Calculated properties

We ran WC on monoclinic PdNi3GeSi3 (space group #6) (+2% (100) biaxial strain) and found that its computed band gap is 0.0 eV.

When rhombohedral Ti4VCN4 (space group #160) is calculated with GFN1-xTB (tight binding), the shear modulus (Hill average) is 108.4 GPa, the Young's modulus (Hill average) is 282.4 GPa, the elastic constant C11 is 400.8 GPa, the elastic constant C12 is 193.1 GPa, the elastic constant C13 is 151.3 GPa and the elastic constant C33 is 363.1 GPa.

When a two-dimensional structure of plumbous oxide (+3% equibiaxial in-plane strain) is calculated with r2SCAN+rVV10+SOC, the energy relative to the unstrained cell is 13.37 meV/atom and the mean in-plane stress, positive in tension is 1.725 N/m.

When triclinic Re2Se4Cl5 (space group #1) is calculated with LDA, the magnetic moment is 0.1 μB/atom.

When rhombohedral VCr2AlO6 (space group #146) (under biaxial strain of +2% in the (0001) plane, other dimensions fixed) is calculated with PW91 (remark: not the ground state), the largest spin moment on one atom is 2.930 μB.

When orthorhombic Fe3Co2 (space group #69) is calculated with EAM (force field), the lowest optical phonon at the zone centre (negative if imaginary) is 40.99 cm⁻¹.

When a two-dimensional structure of GeBiSbSe4 (+2.4% equibiaxial in-plane strain) is calculated with LDA, the computed band gap is 0.0 eV.

We ran LDA on a two-dimensional structure of ordered Zr0.5Ti0.5AsBr and found that its work function is 5.1 eV.

When hexagonal PbSrSn2O6 (space group #187) (P = 3 GPa) is calculated with HSE06@PBE, the computed band gap is 4.1 eV.

When trigonal cadmium silicon diarsenide (space group #156) is calculated with PET-MAD-S 1.6 (machine-learned potential), the bulk modulus is 58 GPa.

When hcp elemental magnesium (P = 4 GPa) is calculated with PBE, the density of states within about 0.2 eV of the Fermi level is 0.399 states/eV per atom.

We ran PET-OMat-S (machine-learned potential) on hexagonal ordered Pd2Ge0.5Si0.5 (space group #187) and found that its lowest optical phonon at the zone centre (negative if imaginary) is -99.14 cm⁻¹.

When triclinic TaNb2WO8 (space group #2) (uniaxial [010] strain of -1%) is calculated with vdW-DF2, the density of states within about 0.4 eV of the Fermi level is 0.436 states/eV per atom.

We ran PBE on tetragonal Mn3Co (space group #123) (+2% (001) biaxial strain) (remark: doubtful) and found that its lattice constant a is 4.134 Å, its lattice constant c is 2.801 Å, its density is 7.761 g/cm³, its mean distance to the nearest neighbour is 2.497 Å, its shortest distance from Mn to its first shell of neighbours is 2.497 Å and its longest distance from Mn to its first shell of neighbours is 2.497 Å.

We ran rev-vdW-DF2 on Sn3N4 (space group I-43d) and found that its electron effective mass is 0.21 m_e.

When HfTaC2 (space group C2/m) (C2/m order) is calculated with PET-OMAD-S (machine-learned potential), the bulk modulus is 268 GPa.

We ran PBEsol on orthorhombic Ti3TaSi2Ge2 (space group #47) and found that its formation energy is -0.5 eV/atom.

When Sc4InN5 (space group I4/mmm) (+2% uniaxial strain along [110]) is calculated with PET-OMat-S+D3(BJ) (machine-learned potential), the volume is 12 Å³/atom.

We ran GFN1-xTB (tight binding) on monoclinic GeSi2N4 (space group #6) (uniaxial [001] strain of +0.8%) and found that its computed smallest direct gap is 3.855 eV.

We ran PBE+D3(BJ) on rhombohedral PbSnAs2 (space group #160) and found that its formation energy is 0.1 eV/atom.

We ran MACE-MPA-0 (machine-learned potential) on Zr2SnTiO8 (space group I-42m) and found that its volume is 11 Å³/atom.

We ran PBEsol on hexagonal HfNbN2 (space group #187) and found that its lattice constant a is 3.024 Å, its lattice constant c is 5.502 Å, its density is 11.41 g/cm³ and its mean distance to the nearest neighbour is 2.209 Å.

We ran LDA on tetragonal pentatantalum trisilicide (+0.5% (001) biaxial strain) and found that its density of states within about 0.4 eV of the Fermi level is 0.364 states/eV per atom, its energy relative to the unstrained cell is 1.055 meV/atom and its mean in-plane stress, positive in tension is 2.217 GPa.

When monoclinic CoAu2Cu3 (space group #10) (under biaxial strain of +1% in the (001) plane, other dimensions fixed) is calculated with EAM (force field), the energy relative to the unstrained cell is 2.403 meV/atom and the mean in-plane stress, positive in tension is 2.788 GPa.

We ran LDA on orthorhombic Mn2FePdNi12 (space group #47) and found that its magnetic moment is 1.0 μB/atom.

When orthorhombic ZrTaTi2Si4 (space group #25) (P = 6 GPa) is calculated with PBEsol, the lattice constant a is 3.599 Å, the lattice constant b is 7.507 Å, the lattice constant c is 4.370 Å, the density is 6.754 g/cm³, the mean distance to the nearest neighbour is 2.570 Å and the shortest distance from Ta to its first shell of neighbours is 2.655 Å.

In experiments on AsSbO4 (P21/m), the volume is 14.65 Å³/atom (diffraction). We ran r²SCAN on orthorhombic AsSbO4 (space group #52) and found that its volume is 13 Å³/atom.

We ran WC on Sr3Hf2SnO9 (space group P-3m1) (+1.6% biaxial strain in the (0001) plane, other dimensions held) and found that its hole mass (harmonic mean over directions) is 1.196 m_e.

We ran MACE-MPA-0 (machine-learned potential) on orthorhombic Pb2BiTaO6 (space group #38) (-0.5% (001) biaxial strain) and found that its energy relative to the unstrained cell is 0.314 meV/atom and its mean in-plane stress, positive in tension is -0.576 GPa.

We ran r²SCAN on monoclinic WSTe (space group #6) (remark: doubtful: it includes the strain energy of another functional's geometry) and found that its formation energy is -0.4 eV/atom.

We ran r²SCAN on tetragonal SmMn2Si2 (space group #139) (-3% (001) biaxial strain) and found that its magnetic moment is 2.0 μB/atom.

We ran rigid-ion Morse (force field) on monoclinic CaZn3O4 (space group #6) and found that its volume is 13 Å³/atom.